* RuAlN$_2$ (#115): MACE-MPA-0 (machine-learned potential) (remark: doubtful: it relaxed to a cell whose proportions differ from the given one's by over 8%) formation energy -0.3 eV/atom
* zinc-blende CdSe (F-43m), -2.4% uniaxial strain along [001], other dimensions held: PW91 orientationally averaged effective hole mass (harmonic average) 0.138 m_0, strain energy 3.608 meV per atom, uniaxial stress σ (positive in tension) -1.395 GPa; vs experimental value: unstrained CdSe (P63mc): hole mass 0.6 m_e
* HfMoVC$_2$ (#160): DFT-PBEsol V/N 12 Å^3/atom
* antifluorite Rb$_2$Se: DFT-PBEsol calculated smallest direct gap 2.166 eV
* TiF$_2$ (#225): CHGNet 0.3.0 (machine-learned potential) lowest optical-branch frequency at the BZ center (negative for an imaginary mode) 203.8 cm⁻¹
* zinc-blende GaAs (F-43m), -1.5% biaxial strain in the (111) plane: GW (G₀W₀@PBE) calculated energy gap 1.3 eV; vs experimental value: unstrained GaAs (F-43m): band gap 1.43 eV (bulk)
* Zr$_2$CN (#160): DFT-PBEsol (remark: doubtful) V/N 15 Å^3/atom
* trigonal Mg$_3$Sb$_2$, ε_[11$\bar{2}$0] = -1%, uniaxial: DFT (r2SCAN) V/N 26 Å^3/atom; vs experimental value: unstrained Mg3Sb2 (P-3m1): volume 26.18 Å³/atom (diffraction)
* cuprite Cu$_2$O, -1.5% biaxial (001) strain at constant perpendicular cell length: rigid-ion Morse (force field) strain energy 4.228 meV per atom, mean in-plane normal stress in the tension-positive convention -3.629 GPa
* inverse perovskite Ba$_3$PbO (#221): DFT-PBEsol bulk modulus B 40 GPa
* Cd$_2$ZnS$_3$ (#119): PET-OMAD-S+D3(BJ) (machine-learned potential) V/N 22 Å^3/atom
* AlBP$_2$ (#156): DFT-PBEsol elastic stiffness c33 303.3 GPa, elastic stiffness c44 54.93 GPa, ν (Hill average) 0.228, Vickers hardness (empirical model) 10.88 GPa, v$_L$ (polycrystal) 8.821 km/s, isotropic aggregate V$_S$ 5.237 km/s
* SrGaGeH (P3m1), +1% biaxial strain in the (0001) plane: PBEsol on HSE06 bands + SOC electron mobility (directional average, 300 K) 207.3 cm2/V·s, 300 K electron mobility averaged within the strain plane 283.1 cm2/V·s, electron mobility μ$_e$ normal to the strain plane at 300 K 55.69 cm2/V·s, hole mobility μ$_h$ at 300 K (averaged over directions) 378.6 cm2/V·s, 300 K average hole mobility in the plane of the applied strain 429.0 cm2/V·s, hole mobility μ$_h$ normal to the plane of strain at 300 K 277.9 cm2/V·s
* Pd (#225), ε_[001] = +2.4%, uniaxial: DFT-PBEsol density of states within about 0.2 eV of the Fermi energy 2.123 states/eV per atom, mean Fermi velocity ⟨v$_F$⟩ 2.994 10⁵ m/s, direction-averaged ω$_p$ 7.463 eV, in-plane Drude plasma frequency 7.472 eV, ħω_p,c 7.444 eV, ρ$_{0λ}$ averaged over transport directions 4.008 10⁻¹⁶ Ω m²; vs experimental value: unstrained Pd (Fm-3m): plasma energy 6.5 eV (crystalline, Drude range up to 0.16 eV, damping 0.16 eV, optical), plasma energy 6.5 eV (crystalline, Drude fit), plasma energy 5.67 eV (from infrared Drude fit, optical)
* InAlPAs (P3m1), -0.75% biaxial strain in the (0001) plane: GFN1-xTB (tight binding) V/N 24 Å^3/atom
* CuPt (#187): DFT-PBEsol V/N 13 Å^3/atom
* antifluorite Na$_2$S: DFT-PBEsol (remark: without LO-TO splitting) ω$_{max}$(Γ) 207 cm⁻¹
* Li$_3$As (#225), using the Li$_3$Sb cell parameters: DFT-PBEsol conduction-band effective mass 0.39 m_0
* AgCuSn$_2$ (#156): DFT-PBEsol c-axis resistivity scaling figure of merit (ρ$_{0λ}$) 8.034 10⁻¹⁶ Ω m²
* fcc Al, (001) in-plane biaxial strain of -0.75%: PBE+D4 basal-plane resistivity scaling figure of merit (ρ$_{0λ}$) 5.028 10⁻¹⁶ Ω m², c-axis resistivity scaling figure of merit (ρ$_{0λ}$) 4.987 10⁻¹⁶ Ω m²
* Pt (#225), ε_[110] = -0.8%, uniaxial: PET-OMat-S (machine-learned potential) V/N 16 Å^3/atom; vs experimental value: unstrained Pt (Fm-3m): volume 15.08 Å³/atom (diffraction)
* InAlN$_2$ (#156), (0001) in-plane biaxial strain of -1.6%: AM05 V/N 13 Å^3/atom
* gamma-TiAl (P4/mmm), -1.5% biaxial strain in the (001) plane: optB88-vdW V/N 16 Å^3/atom
* ferroselite (FeSe$_2$), (100) in-plane biaxial strain of -2.4%: DFT-PBEsol lowest optical-branch frequency at the BZ center (negative for an imaginary mode) 148.2 cm⁻¹, mean κ$_{lat}$ (T = 300 K) 35.43 W/mK, average κ$_L$ at 300 K (isotopically pure) 42.01 W/mK; vs experimental value: unstrained FeSe2 (Pnnm): thermal conductivity 7.96 W/(m K) (polycrystal, 99.7% dense, 300 K, less the electrons' part, laser flash)